Crystal; Space group; System; Theory; Result; experimental value
titanium nickel arsenide TiNi₅As; P4/mmm; -; PET-OMat-S (machine-learned potential); V/N 12.5 Å^3/atom; -
Rb₂CaCl₂I₂; I4/mmm; -; PET-MAD-S 1.6 (machine-learned potential); "c44 4.33 GPa; Poisson's ratio (Hill) 0.271; isotropic aggregate VP 2.884 km s⁻¹; transverse acoustic velocity vT in polycrystalline form 1.616 km s⁻¹; elastic-constant Debye temperature TD 158.7 K"; -
Lu₈AsP₃Sb₄; I4/mmm; -; PET-OMat-S (machine-learned potential); incompressibility 72 GPa; -
calcium zirconium nitride CaZrN₂; R-3m; -; GW (G0W0 from HSE06); calculated direct band gap 2.233 eV; -
tin lead oxide Sn₃PbO₈; Pm; -1% (001) biaxial strain; SCAN+rVV10; median photon energy hν for optical transitions 7.800 eV; -
Li2ZnTi3O8; P213; +1.6% biaxial strain in the (001) plane; DFT (r2SCAN); "E_strain 2.938 meV/atom; ⟨σ∥⟩ (tension positive) 2.787 GPa"; -
tin(II) sulfide (SnS); P2₁/m; +3% (010) biaxial strain; hybrid DFT (HSE06); "calculated direct band gap 1.592 eV; E_strain 4.427 meV/atom; ⟨σ∥⟩ (tension positive) 0.872 GPa"; unstrained SnS (orthorhombic layered, Pnma): smallest direct gap = 1.33 eV (single crystal, 300 K, spectroscopic ellipsometry)
Ni-Pt-Al compound NiPtAl₂; P4/mmm; -; DFT (r2SCAN); "ρ_calc 9.692 g/cm³; ⟨dNN⟩ 2.585 Å; unit cell dimension a 4.057 Å; lattice parameter c 3.203 Å; average of the 12 shortest interatomic distances from the Ni site 2.679 Å"; -
Mg-Ti-Ag-Zn compound MgTi₄Ag₂Zn; R-3m; -; DFT (r2SCAN); E_form 0.06 eV/atom; -
Ta-Pd compound Ta₃Pd₂; I4/mmm; -; EAM (force field); "c44 82.58 GPa; Poisson's ratio (Hill) 0.366"; -
Hf-Sn compound Hf₂Sn; I4/mmm; -; DFT (r2SCAN); "unit cell dimension a 3.663 Å; lattice parameter c 9.688 Å; ρ_calc 12.15 g/cm³; ⟨dNN⟩ 3.039 Å; minimum first-shell distance around Sn 3.039 Å; longest Sn bond length in the first coordination shell 3.663 Å"; -
Mn₂GeCl₆; P-31m; -; rev-vdW-DF2; V/N 23.4 Å^3/atom; -